PBE+U run on MnZnO2 in P3m1, +1.6% uniaxial strain along [1-100] (remark: not the ground state) finished: net magnetic moment μ = 1.25 μB per atom
r2SCAN meta-GGA run on K4PbO4 in P-1, at 0.5 GPa finished: cell volume per atom = 20.6 Å³ per atom [expt.: K4PbO4 (P-1) at ambient pressure: volume 20.79 Å³/atom (diffraction)]
PET-MAD-S 1.6 (machine-learned potential) run on SnGe9Si6 in P3m1 (remark: without LO-TO splitting) finished: highest optical phonon frequency at Γ = 471 cm-1
DFT (PBE) run on rutile (TiO2) finished: calculated smallest direct gap = 1.930 eV [expt.: smallest direct gap 3.2 eV (rutile)]
DFT-LDA run on AlZrTaC3 in C2/c finished: near-Fermi-level density of states (DOS, window half-width ≈ 0.4 eV) = 0.211 states/eV per atom
HSEsol run on BaSc2ZrO6 in R32 finished: calculated smallest direct gap = 4.437 eV
DFT (PBEsol) run on KCaCO3F in P-6m2 (remark: without LO-TO splitting) finished: highest optical phonon frequency at Γ = 1462 cm-1
PET-OMAD-S (machine-learned potential) run on TaSiC2 in P3m1, P3m1 order with 38% unlike pairs finished: elastic tensor component C44 = 54.82 GPa, maximum zone-centre phonon frequency ω_max of the modelled cell = 792.0 cm-1, total energy with respect to the P3m1 configuration with 25% unlike-atom pairs = 35.26 meV atom⁻¹
SevenNet-0+D3(BJ) (machine-learned potential) run on Ca2ScNbO6 in P4/mmm finished: cell volume per atom = 13.1 Å³ per atom
DFT (PBE) run on SrMnIn2 in I4/mmm (remark: not the ground state) finished: formation enthalpy = 0.02 eV per atom
MACE-MPA-0 (machine-learned potential) run on EuPdAgAs2 in P4/nmm finished: bulk elastic modulus = 69 GPa
SevenNet-l3i5 (machine-learned potential) run on Fe3NiB4 in Imm2 finished: bulk elastic modulus = 152 GPa
SevenNet-0 (machine-learned potential) run on β-quartz SiO2, -1.2% uniaxial strain along [1-100] finished: energy relative to the unstrained structure = 0.770 meV atom⁻¹, uniaxial tensile stress (negative in compression) = -1.454 GPa
DFT (PBE) run on CoNi3Ge4 in Pm, -2% uniaxial strain along [001] finished: near-Fermi-level density of states (DOS, window half-width ≈ 0.2 eV) = 0.342 states/eV per atom
DFT (PBEsol) run on Co2NBr in P-4m2 finished: crystallographic density Dx = 6.457 g cm⁻³, average nearest-neighbor distance = 1.959 angstrom, a-axis lattice constant = 3.099 angstrom, length of lattice vector c = 5.669 angstrom, ⟨d⟩ from the Br site to its 4 NNs = 2.499 angstrom
rev-vdW-DF2 run on SbBN2 in P-3m1 finished: elastic tensor component C13 = 4.93 GPa, elastic tensor component C33 = 28.46 GPa, elastic tensor component C44 = 2.48 GPa, ν (Hill average) = 0.278